{"formula": "Li2Ga2SSe3", "sg": "C2", "xc": "DFT (r2SCAN)", "volume per atom [Å^3/atom]": 22.5}
{"formula": "ScZn3GaSe6", "sg": "R3m", "xc": "hybrid DFT (HSE06)", "volume per atom [Å^3/atom]": 23.8}
{"formula": "Ga2CO", "sg": "P-4m2", "xc": "DFT (LDA)", "volume per atom [Å^3/atom]": 11.9}
{"formula": "Sc₂HfCu", "sg": "P4/mmm", "case": "-0.5% uniaxial strain along [001]", "xc": "DFT (r2SCAN)", "volume per atom [Å^3/atom]": 20.0}
{"formula": "AcHgO6I", "sg": "P312", "case": "+3% biaxial strain in the (0001) plane", "xc": "DFT (r2SCAN)", "volume per atom [Å^3/atom]": 16.1}
{"formula": "Ni₁₀SnGe", "sg": "C2/m", "xc": "DFT-PBEsol", "volume per atom [Å^3/atom]": 11.3}
{"formula": "Y₂PdPtAu₂Ag₂", "sg": "C222", "xc": "SG4", "volume per atom [Å^3/atom]": 18.1}
{"formula": "Cs2SrMgBi2", "sg": "P-4m2", "xc": "DFT (LDA)", "volume per atom [Å^3/atom]": 40.7}
{"formula": "SrCu₂Se₂", "sg": "P-3m1", "xc": "hybrid DFT (HSE06)", "volume per atom [Å^3/atom]": 21.4}
{"formula": "Ca₂Au", "sg": "I4/mmm", "xc": "DFT (LDA)", "volume per atom [Å^3/atom]": 26.9}
{"formula": "SrMg₄Sc", "sg": "F-43m", "xc": "hybrid DFT (HSE06)", "volume per atom [Å^3/atom]": 27.0}
{"formula": "MgRh₂Al", "sg": "P4/mmm", "xc": "DFT-PBEsol", "volume per atom [Å^3/atom]": 13.7}
{"formula": "loellingite FeAs₂", "xc": "BEEF-vdW", "volume per atom [Å^3/atom]": 15.5, "experiment": "volume = 15.24 Å³/atom (diffraction)"}
{"formula": "LaMnCoP₂", "sg": "I-4m2", "xc": "PET-OMat-S (machine-learned potential)", "volume per atom [Å^3/atom]": 16.0}
{"formula": "MgIrGa", "sg": "I4mm", "xc": "BLYP", "volume per atom [Å^3/atom]": 16.3}
{"formula": "Cd₂Ni₃Si", "sg": "R-3m", "xc": "DFT (r2SCAN)", "volume per atom [Å^3/atom]": 13.5}